Calculated properties

crystal & space group & case & functional & remark & result & experimental value \\
\hline
LiBa2AlS4 & P21/m & - & optB88-vdW & doubtful: it includes the strain energy of another functional's geometry & E_form -2.00 eV per atom & - \\
Y2ScN3 & Immm & - & r2SCAN & doubtful & conduction-band effective mass 0.22 m₀ & - \\
BC8 Si & - & substitutional Bi (BiSi), substituted fraction x = 1/64 & r2SCAN & - & lattice parameter along the a axis 6.673 Å; average distance from the dopant site to its 4 nearest neighbors 2.682 Å; atomic volume change ΔΩ/Ω0 1.146 % & - \\
Ga2SiSe & I-42d & (110)-oriented surface, slab thickness = 10.0 Å & HSE06 & - & calculated Eg (direct) 1.531 eV & - \\
CsTlIn2I4 & P2/m & neutral In vacancy (site 1 of 2), 32-atom cell & HSE06 & doubtful: a hybrid seldom loses a moment, so this one has probably kept a false state from its start & calculated largest gap near EF 2.429 eV; calculated HOMO-LUMO gap 0.000 eV; total spin moment per cell 0.000 μ_B; maximum spin magnetic moment on a single atom 0.000 μ_B & - \\
ordered AlP0.5As0.5 & P3m1 & Si substituting for Al (SiAl) (site 5 of 8), substituted fraction x = 1/32 & HSE06 & - & calculated HOMO-LUMO gap 0.000 eV & - \\
TaNbSn & I4mm & (100) surface, 7.0 Å film & PBEsol & - & workfunction 4.07 eV & - \\
ScAl5N6 & P3m1 & neutral N vacancy (site 2 of 6), 48-atom cell & DD-r²SCANH & - & calculated HOMO-LUMO gap 1.518 eV; total spin moment per cell 1 μ_B; maximum spin magnetic moment on a single atom 0.087 μ_B & - \\
BaSF & C2/m & - & DD-RSH-CAM & - & calculated largest gap near EF 4.914 eV; calculated HOMO-LUMO gap 4.914 eV & band gap = 2.7 eV (optical reflectance) \\
ordered WMo2TiSe7.5S0.5 & P1 & - & PBEsol+DMFT & - & largest paramagnetic-state d-shell local moment at long times 0.235 μ_B; max. instantaneous d moment 1.779 μ_B & - \\
majindeite (Mg2Mo3O8) & - & Sc substituting for Mo (ScMo), substituted fraction x = 1/6 & vdW-DF2 & doubtful: it includes the strain energy of another functional's geometry & ΔE_sub -3.49 eV & - \\
In2Al3P3Sb2 & R3m & (11-20) surface, 4.2 Å film & HSE06 & - & calculated Eg (direct) 2.410 eV & - \\
YCr2CoC & P4/mmm & - & PBEsol & - & electronic density of states near the Fermi level (within about 0.4 eV) 0.989 states/eV per atom; spin polarisation near the Fermi level -24.23 %; maximum spin magnetic moment on a single atom 1.272 μ_B & - \\
KLaSSe & R3m & - & HSE06 & - & E_form -2.07 eV per atom & - \\
Ni2AgCuIn2 & P3m1 & (11-20)-oriented surface, slab thickness = 8.7 Å & BLYP & doubtful: it includes the strain energy of another functional's geometry & γ_surf 0.13 J m⁻² & - \\
Mg2Sc2Pt3 & R-3m & - & LDA & doubtful: it includes the strain energy of another functional's geometry & E_form -1.01 eV per atom & - \\
NbRuAu & Cmcm & - & MACE-MPA-0 (machine-learned potential) & - & arithmetic mean of the Voigt and Reuss shear moduli 49.77 GPa; modulus of elasticity (Hill average) 136.6 GPa; Poisson's ratio (Hill) 0.373; polycrystalline longitudinal sound velocity 4.342 km/s; shear sound speed (polycrystalline) 1.956 km/s; Debye temperature derived from elastic moduli 257.3 K & - \\
L12 FePd3 & Pm-3m & (311)-oriented surface, slab thickness = 6.9 Å & HSE03 & doubtful: the cells may be in different spin or electronic states, so their differences needn't come from the stated change & electronic density of states near the Fermi level (within about 0.2 eV) 0.332 states/eV per atom; spin polarisation near the Fermi level -34.43 %; maximum spin magnetic moment on a single atom 3.843 μ_B & - \\
RbPbTlBr6 & P312 & - & PET-OMAD-S (machine-learned potential) & - & arithmetic mean of the Voigt and Reuss shear moduli 3.88 GPa; modulus of elasticity (Hill average) 10.47 GPa; C11 20.38 GPa; C12 14.87 GPa; C13 7.63 GPa; C33 11.80 GPa & - \\
ordered GaAs0.75Sb0.25 & I-42m & - & r2SCAN & - & lattice parameter along the a axis 5.787 Å; c-axis lattice parameter 11.56 Å & - \\
La6ZnIn & I4/mmm & (100)-oriented surface, slab thickness = 10.6 Å & r2SCAN & - & γ_surf 0.69 J m⁻² & - \\
CaIrFeGe2 & I-4m2 & - & PBEsol+DMFT & - & largest paramagnetic-state d-shell local moment at long times 1.375 μ_B; max. instantaneous d moment 2.111 μ_B & - \\
ordered Zn0.6Cd0.4S0.8Se0.2 & P1 & - & Stillinger-Weber (force field) & - & arithmetic mean of the Voigt and Reuss shear moduli 35.28 GPa; modulus of elasticity (Hill average) 91.06 GPa; highest Gamma-point phonon wavenumber of the calculated cell 450.5 cm-1; mixing enthalpy with respect to I-4 Cd5S4Se and I-4 Zn5S4Se 13.22 meV atom⁻¹; Poisson's ratio (Hill) 0.291; polycrystalline longitudinal sound velocity 5.068 km/s & - \\
RuB2 & - & (110) film, about 7 Å thick & HSE06 & doubtful & workfunction 5.47 eV & - \\
Mg4PtSi2 & R-3m & - & PET-MAD-S 1.6 (machine-learned potential) & - & incompressibility 65 GPa & - \\
Al3N2P & Cmc21 & - & MACE-MPA-0 (machine-learned potential) & - & arithmetic mean of the Voigt and Reuss shear moduli 63.52 GPa; modulus of elasticity (Hill average) 165.8 GPa; Poisson's ratio (Hill) 0.305; Vickers hardness predicted by an empirical model 9.592 GPa; polycrystalline longitudinal sound velocity 8.838 km/s; shear sound speed (polycrystalline) 4.679 km/s & - \\
CaRhP & P213 & - & r2SCAN & - & electronic density of states near the Fermi level (within about 0.4 eV) 0.280 states/eV per atom & - \\
Ca2HfO4 & Pbam & (100)-oriented surface, slab thickness = 11.4 Å & HSE06 & - & calculated bandgap 3.65 eV & - \\
Mg4NiCu2 & R-3m & (0001) surface, 21.0 Å film & PBEsol & - & calculated bandgap 0.00 eV & - \\
Na5HCl4 & I4/mmm & (100)-oriented surface, slab thickness = 5.9 Å & PBEsol & - & calculated bandgap 2.79 eV & - \\
MgSi2O5 & Cmcm & (001) surface, 4.8 Å film & HSE12s & - & electron affinity 3.50 eV & - \\
Co3PdNi3 & I4mm & - & WC & - & magnetic moment 1.05 μB/atom & - \\